We ran optB86b-vdW on YAlIn2N4 (space group No. 111) and found that its atomic volume is 15 Å3/atom.

When Cs2MgZnAg2Se4 (space group No. 21) is calculated with vdW-DF-cx, the ΔHf is -0.8 eV/atom.

When Ba2Mg (space group No. 139) (at the lattice parameters of Ba2Al) is calculated with DFT (r2SCAN), the mean density of states in a window of roughly ±0.2 eV centred on EF is 1.141 states/eV per atom and the average electron speed at the Fermi level is 3.673 10⁵ m/s.

We ran DFT (r2SCAN) on CdMgS2 (space group No. 31) (uniaxial strain ε = -1.2% along [001]) and found that its strain energy is 0.305 meV per atom and its uniaxial normal stress (compression negative) is -0.332 GPa.

When In4PSb3 (space group No. 160) (-1.5% biaxial strain parallel to (0001)) is calculated with optB86b-vdW, the mean density of states in a window of roughly ±0.2 eV centred on EF is 0.051 states/eV per atom.

When t-ZrO2 ([100]–[001] shear strain: +3%) is calculated with TASK, the calculated minimum direct band gap is 5.360 eV. Experimentally, ZrO2 (tetragonal, P42/nmc) has a smallest direct gap of 5.87 eV (film, nanostructure, 5 nm layers in Al2O3 nanolaminate, Al2O3 absorption subtracted, optical transmission and reflection).

We ran PBEsol+DMFT on TiIrPtAu (space group Pmmm) and found that its maximum dynamically screened moment of a d shell in the paramagnetic state is 0.101 Bohr magnetons, its maximum instantaneous local moment of a d shell is 1.565 Bohr magnetons and its quasiparticle mass enhancement factor m*/mb is 1.101.

When Ni5AuSn6 (space group No. 148) (-1.5% biaxial strain parallel to (0001)) is calculated with SevenNet-l3i5 (machine-learned potential), the lowest zone-center optical phonon frequency (negative if imaginary) is 50.38 cm⁻¹.

We ran AM05 on Sc2HgIn (space group No. 225) (remark: without LO-TO splitting) and found that its top zone-centre optical mode is 198 cm⁻¹.

When TiRuAuPt (space group Pmmm) is calculated with MACE-MPA-0 (machine-learned potential), the lowest zone-center optical phonon frequency (negative if imaginary) is 95.43 cm⁻¹.

When Mo2Pd5Ir (space group No. 38) is calculated with DFT (r2SCAN), the mean density of states in a window of roughly ±0.2 eV centred on EF is 0.725 states/eV per atom.

We ran rVV10 on Pt4Se3S5 (space group No. 156) and found that its bulk modulus B is 53 GPa.

When TiRhBi (space group No. 216) is calculated with vdW-DF, the directionally averaged hole effective mass (harmonic mean) is 0.573 m₀, the isotropic shear modulus μ (Hill approximation) is 29.42 GPa, the Young's modulus (Voigt–Reuss–Hill average) is 80.91 GPa, the elastic stiffness c11 is 160.3 GPa and the elastic stiffness c12 is 82.09 GPa.

When SnSi4C5 (space group No. 119) is calculated with PET-MAD-S 1.6+D3(BJ) (machine-learned potential), the lowest zone-center optical phonon frequency (negative if imaginary) is 140.8 cm⁻¹, the isotropic average of the lattice thermal conductivity tensor at 300 K is 165.9 W/m-K, the phonon thermal conductivity κph in the plane normal to c at 300 K is 209.1 W/m-K and the isotropic average of the lattice thermal conductivity tensor at 300 K in the absence of isotopic disorder is 206.0 W/m-K.

When Ti3Mg2 (space group No. 166) is calculated with DFT (PBEsol), the atomic volume is 18 Å3/atom.

We ran hybrid DFT (HSE06) on BaCu2Se2 (space group No. 164) (at the lattice parameters of SrCu2Se2) and found that its calculated E_gap is 1.9 eV. Experimentally, BaCu2Se2 (Pnma) has an optical gap of 1.8 eV (roughly, at room temperature, by optical transmission and diffuse reflectance, on a polycrystal).

When LuWN3 (space group Ama2) is calculated with PET-OMAD-S (machine-learned potential) (remark: without LO-TO splitting), the top zone-centre optical mode is 887 cm⁻¹.

We ran DD-r2SCANH on MgTl2SiTe4 (space group No. 121) and found that its calculated E_gap is 1.4 eV.

When LaAlPAs (space group Cm) is calculated with PET-OMat-S (machine-learned potential), the lowest zone-center optical phonon frequency (negative if imaginary) is 60.31 cm⁻¹.

We ran HSEsol on W2GaP (space group No. 99) (at the lattice parameters of W2SiP) and found that its calculated E_gap is 0.0 eV.

When TiTaWRu3 (space group No. 156) is calculated with hybrid DFT (HSE06), the calculated E_gap is 0.0 eV.

When ZrRhPdAl (space group No. 119) is calculated with DFT (r2SCAN), the ΔHf is -0.9 eV/atom.

We ran DFT (PBEsol) on half-Heusler ErPtSb and found that its total magnetic moment per atom is 0.9 μB per atom.

We ran AM05 on Pb2Mg2S3Se (space group No. 166) (remark: doubtful: it includes the strain energy of another functional's geometry) and found that its ΔHf is -0.9 eV/atom.